Calculations on B2 Co3 Fe1 in #42 with SevenNet-l3i5 (machine-learned potential) (remark: without LO-TO splitting) yield a top optical phonon of 491 cm-1. Calculations on Bi1 Sb1 Se3 in #160 (-0.5% (0001) biaxial strain) with rVV10 yield an energy relative to the unstrained cell of 0.378 meV/atom and a mean in-plane stress, positive in tension of -0.405 GPa. With PET-OMat-S (machine-learned potential), we obtain for ordered Ga₀.₂₅Sc₀.₇₅N in #47 a volume of 11.2 Å³/atom. Calculations on Au1 Pt1 in #123 with EAM (force field) (remark: doubtful: it relaxed to a cell whose proportions differ from the given one's by over 8%) yield a volume of 16.0 Å³/atom. With GW (G0W0 from PBE), we obtain for LaYO3 in P3m1 a computed smallest direct gap of 6.038 eV. Calculations on Br4 K1 Sc1 in #65 (+1.5% [001]/[100] shear strain) with PBE0 yield a computed band gap of 4.52 eV. Calculations on ordered KCl₀.₅Br₀.₅ in #166 with DFT-LDA yield a volume of 30.2 Å³/atom. With DFT (PBEsol), we obtain for Ni1 Pt1 Ru2 Si4 in #6 a volume of 13.3 Å³/atom. With SevenNet-0+D3(BJ) (machine-learned potential), we obtain for ordered Mg₀.₂₅Cd₀.₅Zn₀.₂₅Se in #156 a shear modulus (Hill average) of 12.66 GPa, a Young's modulus (Hill average) of 35.03 GPa, an elastic constant C11 of 65.81 GPa, an elastic constant C12 of 44.19 GPa, an elastic constant C13 of 36.30 GPa and an elastic constant C33 of 85.37 GPa. With DFT (PBEsol), we obtain for silver antimony selenide in #166 (remark: doubtful) a density of states within about 0.2 eV of the Fermi level of 0.137 states/eV per atom. With HSE06 hybrid DFT, we obtain for a sheet of Fe1 Ga2 Li3 S6 (remark: not the ground state) a computed band gap of 2.19 eV. With r2SCAN meta-GGA, we obtain for ordered Mg₀.₅Zn₀.₅O in #8 a computed smallest direct gap of 2.496 eV. Measurements on Mg0.5Zn0.5O (alloy, P63mc) find a band gap of 4.5 eV (film).